First-principles data

compound; symmetry; case; method; remark; result; measured
CrCoSi; Pnma; (101) surface; r2SCAN; -; surface energy 2.32 J/m2; -
TbHoFe4; F-43m; -; r2SCAN; 4f moments left out; "largest atomic moment 2.55 μB; magnetisation 0.91 T; size of the spin polarisation at Fermi level 73 %; lead of parallel spins over the best other order 76 meV per magnetic atom"; -
BaCuTeF; P4/nmm; -; HSE06; -; calculated band gap 1.94 eV; band gap 2.3 eV
ErNiGa4; Cmcm; -; r2SCAN; -; "shear modulus 53 GPa; Young's modulus 136 GPa"; -
SnS2; I-42d; -; r2SCAN; -; net moment 0.00 μB/atom; -
HfBeSi; P6_3/mmc; -; r2SCAN; -; volume 14.0 Å³/atom; -
Ca2SnSe4; Cmmm; -; r2SCAN+rVV10; -; "density 4.33 g/cm³; energy above competing phases 51 meV/atom; cohesive energy 4.15 eV/atom"; -
AgMg2AlTe4; I-42m; -; r2SCANh; -; net moment 0.00 μB/atom; -
LaGaSe2; Pm; temperature: 600, bands: hse06, doping: 19; Boltzmann transport with scattering in proportion to the density of states (r2SCAN's bands fitted to HSE06's, with spin-orbit coupling); -; "Seebeck coefficient with 10¹⁹ electrons per cm³ at 600 K, with scattering in proportion to the density of states -298 μV/K; Seebeck coefficient with 10¹⁹ holes per cm³ at 600 K, with scattering in proportion to the density of states 219 μV/K"; -
RbLaSe4; P4/nbm; -; HSE06; -; energy of formation -1.37 eV/atom; -
CuIn5Se4S4; P-42m; -; r2SCAN; -; "lattice thermal conductivity along a at 300 K by the Boltzmann equation in r2SCAN 4.45 W/(m K); lattice thermal conductivity along b at 300 K by the Boltzmann equation in r2SCAN 4.45 W/(m K); lattice thermal conductivity along c at 300 K by the Boltzmann equation in r2SCAN 3.47 W/(m K); free path beyond which half of the heat is carried at 300 K by the Boltzmann equation in r2SCAN 72.9 nm; mean lattice thermal conductivity with one isotope of each element at 300 K by the Boltzmann equation in r2SCAN 4.16 W/(m K); share of the heat-carrying phonons' scattering that is by four-phonon collisions at 300 K by the Boltzmann equation in r2SCAN 17.7 %"; -
Ti4Re3Al; Pmmm; -; r2SCAN; -; "spin polarisation of the current, negative for the minority spin 0.00 %; lowest plasma frequency of any direction 3.20 eV; highest plasma frequency of any direction 5.14 eV; resistivity times mean free path 11.9 10⁻¹⁶ Ω m²; resistivity times mean free path, along the best axis 7.6 10⁻¹⁶ Ω m²; resistivity times mean free path, along the worst axis 16.7 10⁻¹⁶ Ω m²"; -